DFT results

* trigonal CuPtSn2(11-20) surface [P-3m1], 8.2 Å thick layer: PBEsol work function Φ 4.64 eV
* hexagonal S2W [P6_3/mmc]: LDA V/N 17.1 Å³ per atom; vs experiment: volume 17.68 Å³/atom (diffraction)
* rhombohedral Co2NbSb2Sc [R3m]: PBE (remark: doubtful: it includes the strain energy of another functional's geometry) E_form -0.58 eV/atom
* double perovskite Ba2CaO6Os, N_O, 8.33% N doping: PBE D(E) averaged from about 0.4 eV below to about 0.4 eV above E_F 0.303 states/eV per atom, spin polarization near the Fermi level 47.54 %, M_tot per cell 2.803 μB, maximum spin magnetic moment on a single atom 1.286 μB
* hexagonal HfN2Ta [P-6m2], neutral N_i, relative to the pure elements, supercell of 36 atoms: r2SCAN (remark: doubtful: two programs disagree under PBEsol) formation energy 3.35 eV
* GeSi2N4 [Cc], neutral Ge vacancy, 28-atom cell, from the pure elements: r2SCAN (remark: doubtful: it includes the strain energy of another functional's geometry) formation energy 8.20 eV
* trigonal Ge3SSeTe(11-20) surface [P3m1], 7.9 Å thick layer: PBEsol valence band maximum below the vacuum level 4.77 eV
* orthorhombic ordered Ta0.75Nb0.25 [Cmmm]: PET-OMAD-S (machine-learned potential) E_form 0.00 eV/atom
* rhombohedral AlInO3 [R-3c]: PBEsol (remark: doubtful: it includes the strain energy of another functional's geometry) E_form -2.12 eV/atom
* cubic BiCeCu [F-43m]: PBE Fermi-surface average of v_F 0.929 10⁵ m/s, maximum spin magnetic moment on a single atom 0.685 μB
* monoclinic CdIn2(001) surface [C2/m], 7.6 Å thick layer: PBEsol (remark: doubtful) D(E) averaged from about 0.2 eV below to about 0.2 eV above E_F 0.643 states/eV per atom
* zinc-blende AlP(110) surface [F-43m], 5.8 Å thick layer: WC calculated band gap 0.37 eV; vs experiment: bulk AlP (F-43m): band gap 2.52 eV (0 K, indirect)
* Heusler Fe2SnV, neutral Sn_Fe, relative to the pure elements, supercell of 32 atoms: SevenNet-l3i5 (machine-learned potential) (remark: not the ground state) formation energy 2.61 eV
* Sn2Sc2Te5 [Cm]: PBE V/N 32.2 Å³ per atom
* orthorhombic ClGaTe [Pnnm], isolated sheet, 3 ML: HSE06@PBE calculated direct band gap 3.007 eV
* ordered Ga0.5Al0.5N, (11-20)-oriented film, approximately 8 Å thick, with In on the outermost Ga sites: PBEsol valence band maximum below the vacuum level 5.27 eV
* orthorhombic AsO4P [Pnma], isolated sheet, 3 ML: HSE06@PBE calculated band gap 5.87 eV
* hexagonal FeTe(11-20) surface, 8.0 Å thick layer: rVV10 (remark: doubtful: it includes the strain energy of another functional's geometry) γ_surf 0.85 J m-2
* orthorhombic CHfN2Ti2(010) surface [Imm2], 8.7 Å thick layer: PBEsol γ_surf 1.60 J m-2
* tetragonal CdCl2 [P-4m2], isolated sheet, 4 ML: PBEsol+D3(BJ) cleavage energy E_cl 0.38 J m-2
* K4BePAs [R3m], (11-20) surface, 11.3 Å film: LDA electron affinity χ 1.86 eV
* cubic InLi3(110) surface [Fm-3m], 7.0 Å thick layer: RPBE work function Φ 3.34 eV
* trigonal AlIn5N6 [P31m]: MACE-MPA-0+D3(BJ) (machine-learned potential) E_form -0.29 eV/atom
* monoclinic ordered SrHf0.5Zr0.5O3(001) surface [P2_1/c], 8.8 Å thick layer: r2SCAN+rVV10 electron affinity χ 2.01 eV